Computed values

Calculations on an atomically thin sheet of CdSiS3 with GGA-PBE yield a total DOS at the Fermi energy of 0.328 states/eV per atom.

Calculations on Ga2NbSbO8 (Cm) (on the lattice of Al2NbSbO8) with r²SCAN yield a lowest zone-center optical phonon frequency (negative if imaginary) of 99.87 1/cm, a mean clamped-ion dielectric constant of 3.905 and a direction-averaged n(0) of 1.976.

Calculations on stannite Cu2CdSnSe4 (I-42m) (+1% isotropic strain within the (001) plane) with DFT-LDA yield a volume per atom of 24 Å^3/atom. In experiments on unstrained Cu2CdSnSe4 (I-42m), the volume is 24.26 Å³/atom (diffraction).

With GW (G₀W₀@PBE), we obtain for antifluorite Rb2S (Fm-3m) (P = 1 GPa) a computed direct gap Eg,dir of 4.278 eV.

With PET-MAD-S 1.6 (machine-learned potential), we obtain for LaAgTa2O7 (I-4m2) (+2% uniaxial strain along [110]) an energy relative to the unstrained structure of 2.778 meV per atom and a tension-positive uniaxial stress of 3.080 GPa.

Calculations on Ge3Si3N8 (R-3m) with SevenNet-0 (machine-learned potential) yield a lowest zone-center optical phonon frequency (negative if imaginary) of 140.2 1/cm.

Calculations on TiWGe (P-62m) with PET-OMat-S (machine-learned potential) yield a Voigt–Reuss–Hill shear modulus of 71.27 GPa, a Hill-averaged Young's modulus of 189.5 GPa, an elastic tensor component C11 of 294.0 GPa, an elastic tensor component C12 of 159.1 GPa, an elastic tensor component C13 of 141.2 GPa and an elastic tensor component C33 of 220.0 GPa.

Calculations on CeIr2P2 (P4/nmm) with MACE-MPA-0 (machine-learned potential) yield an E_f of -1.0 eV per atom.

Calculations on MoReC2Te2 (P2/m) (in the MoReC2Se2 lattice) with r2SCAN+rVV10 yield a computed band gap of 0.0 eV.

Calculations on SbHF2 (P4/mmm) with MS2 yield an E_f of -1.2 eV per atom.

Calculations on YSc6InN8 (C2/m) (at 9 GPa) with GGA-PBE yield a maximum distance from Sc to its first-shell neighbors of 2.296 Å and a relative change in volume ΔV/V0 of -4.307 %.

With GGA-PBEsol, we obtain for CaSO4 (F-43m) (P = 3 GPa) (remark: doubtful) a directionally averaged hole effective mass (harmonic mean) of 3.519 m0.

With PBEsol0, we obtain for Ga2AlBAs4 (Pm) (+1.5% axial strain along [100] at fixed cross-section) a computed band gap of 1.8 eV.

With LAK, we obtain for LuSi2TaO8 (I-4) (remark: doubtful: it includes the strain energy of another functional's geometry) an E_f of -3.3 eV per atom.

Calculations on SnSi3Ge4 (Pmm2) (-1% isotropic strain within the (001) plane) with GGA-PBE yield an energy relative to the unstrained structure of 1.953 meV per atom and a mean in-plane stress σ∥ (positive = tensile) of -1.286 GPa.

Calculations on PbCaHfSnO6 (F-43m) with vdW-DF-C09 yield a volume per atom of 14 Å^3/atom.

Calculations on AsSb3 (Cm) (-0.5% biaxial strain in the (100) plane) with rVV10 yield a volume per atom of 31 Å^3/atom.

With SevenNet-0 (machine-learned potential), we obtain for Hf2Ni2Sn (P4/mbm) (uniaxial strain ∥ [001]: -1%) an energy relative to the unstrained structure of 0.284 meV per atom and a tension-positive uniaxial stress of -0.551 GPa.

Calculations on In2Ga6Se5S3 (P3m1) (-2.25% equibiaxial strain in (0001), other strain components zero) with revPBE+D3 yield a computed direct gap Eg,dir of 1.186 eV.

Calculations on Sn2Ta2TiSe10 (P3m1) with rev-vdW-DF2 yield a volume per atom of 24 Å^3/atom.

Calculations on VO2 (I4/mmm) (+0.5% isotropic strain within the (100) plane) with GGA-PBEsol yield an electronic density of states near the Fermi level (within about 0.4 eV) of 0.511 states/eV per atom, a DOS spin polarization near EF of 45.21 %, a maximum site-projected spin moment of 0.711 Bohr magnetons, an energy relative to the unstrained structure of 0.131 meV per atom and a mean in-plane stress σ∥ (positive = tensile) of 0.208 GPa.

With GGA-PBEsol, we obtain for Ta2W2MoN5 (C2) (at 4 GPa) a maximum distance from N to its first-shell neighbors of 2.211 Å and a relative change in volume ΔV/V0 of -1.017 %.

Calculations on ZnGa2S4 (P-42m) with HSE06@PBE yield a computed direct gap Eg,dir of 3.157 eV.

With GGA-PBEsol, we obtain for MnFeNi6 (P4/mmm) (-2.25% isotropic strain within the (110) plane) an electronic density of states near the Fermi level (within about 0.4 eV) of 0.908 states/eV per atom, a DOS spin polarization near EF of -15.93 %, a maximum site-projected spin moment of 3.083 Bohr magnetons and a mean in-plane stress σ∥ (positive = tensile) of -10.07 GPa.